Simulation summary

HfTiAsSb [P3m1, no. 156], P3m1-ordered, unlike-pair fraction 25% | r²SCAN-L (remark: doubtful: it includes the strain energy of another functional's geometry) | E_form: -0.72 eV/atom
Mg2SiGeO6 [P1, no. 1] | HSE06@PBE | calculated E_gap: 2.51 eV
Cd2Mn2SeTe3 [P3m1, no. 156], at the lattice parameters of Cd2Zn2SeTe3 | DFT (LDA) | maximum site-projected spin moment: 4.214 Bohr magnetons
TaCuTe5 [Cmcm] | r²SCAN+rVV10 | density: 7.579 g cm⁻³ | mean NN distance: 2.713 Å | lattice parameter a: 3.709 Å | lattice constant b: 13.67 Å | c lattice constant: 15.25 Å | average distance from the Cu site to its 6 nearest neighbors: 2.662 Å
Hg3GeO4 [P1], +0.75% biaxial strain in the (100) plane | rev-vdW-DF2 | volume: 18.1 Å3/atom
Nb8Ni3Pd [C2/m] | DFT-HSE06 | mean density of states in a window of roughly ±0.4 eV centred on EF: 0.627 states/eV per atom
Sr3Au2Sn3Pb [P-1, no. 2], P1-ordered, unlike-pair fraction 0% | DFT-HSE06 (remark: doubtful: it includes the strain energy of another functional's geometry) | E − E(Cm order, 33% unlike pairs): -0.339 meV per atom
RbAg3I6 [Cmmm, no. 65] | DFT-PBEsol | mean density of states in a window of roughly ±0.2 eV centred on EF: 0.394 states/eV per atom
Ga2S3 [I41md, no. 109], +1% strain applied along the [001] axis | mBJ | effective mass of electrons: 0.40 m_0
MnPdPtO6 [P-31c, no. 163], nonmagnetic calculation | LDA+U | calculated E_gap: 0.00 eV
NiFeCo6 [Cmmm, no. 65] | DFT-r2SCAN | bulk modulus B: 207 GPa
Zn3Pb5Se4Te4 [Cm, no. 8], at the lattice parameters of Zn3Hg5Se4Te4 | DFT-HSE06 | calculated E_gap: 0.87 eV
WMo2Ni2 [I4mm, no. 107], -1.6% strain applied along the [001] axis | PET-MAD-S 1.6 (machine-learned potential) | volume: 13.6 Å3/atom
Ti3VMo4Pd4 [Pmm2] | DFT-PBEsol | mean density of states in a window of roughly ±0.4 eV centred on EF: 0.685 states/eV per atom | ΔE relative to the I4mm configuration: -0.083 meV per atom
LiInGeSe4 [I-4, no. 82] | DFT-HSE06 | effective mass of electrons: 0.23 m_0
rhombohedral Al4C3 [R-3m, no. 166] | DFT-HSE06 | lattice parameter a: 3.331 Å | c lattice constant: 24.94 Å | density: 2.993 g cm⁻³ | mean NN distance: 1.960 Å | d_min(C–first shell): 1.913 Å | longest center-to-vertex distance in the C coordination polyhedron: 2.165 Å; vs measured: a = 3.33, c = 24.94 Å (D71), density 2.99 g/cm³ (specific gravity)
HfSn3O8 [Cmmm], -2.25% biaxial strain in the (100) plane | MACE-MPA-0+D3(BJ) (machine-learned potential) | E_strained − E_unstrained: 19.40 meV per atom | mean biaxial stress (tension positive): -11.77 GPa
MoIr7 [P-6m2, no. 187], at the lattice parameters of MoCo7 | DFT-r2SCAN (remark: doubtful) | mean density of states in a window of roughly ±0.2 eV centred on EF: 0.674 states/eV per atom
Mg2SnTe3 [P-3m1, no. 164] | DFT-PBEsol (remark: without LO-TO splitting) | top zone-centre optical mode: 252 cm⁻¹
fluorite-type AmO2 | DFT-r2SCAN (remark: without LO-TO splitting) | top zone-centre optical mode: 440 cm⁻¹
Ti2SiGeO8 [I-4m2, no. 119] | DFT-HSE06 | volume: 10.0 Å3/atom
Ti2MnRh2AuGa2 [P-4m2, no. 115] | DFT-PBEsol | E_form: -0.61 eV/atom
Al3ScO6 [R-3, no. 148] | DFT-r2SCAN | volume: 9.7 Å3/atom
Ag3BiO4 [P1] | DFT-PBEsol | volume: 14.4 Å3/atom
AgGaS2 [P3m1, no. 156], +1.5% strain applied along the [11-20] axis | GLLB-SC | hole effective mass (harmonic mean over directions): 0.613 m_0
LiAlSe2 [I-42d, no. 122] | DFT-HSE06 | calculated minimum direct band gap: 4.000 eV | hole effective mass (harmonic mean over directions): 0.565 m_0; vs measured: LiAlSe2 (Pna21): band gap 3.6 eV (powder, optical band gap)
Sr2Ca2Mg2P2BiSb [Cm, no. 8] | DFT-r2SCAN | E_form: -1.13 eV/atom
Sc2O3 [Pbcn] | DFT-PBEsol (remark: doubtful) | hole effective mass (harmonic mean over directions): 1.333 m_0
spinel Ni2GeO4, 2.5 GPa | WC | total magnetic moment per atom: 0.57 μB/atom
LiCd2AlTe4 [I-42m] | DFT (LDA) | effective mass of electrons: 0.13 m_0
Si4Ge3Sn [Cmm2] | DFT-HSE06 | calculated minimum direct band gap: 0.628 eV | median optical transition energy: 4.091 eV
SiTe3 [P4/mmm] | DFT-PBEsol (remark: doubtful) | mean density of states in a window of roughly ±0.2 eV centred on EF: 0.483 states/eV per atom | average vF: 9.487 10⁵ m/s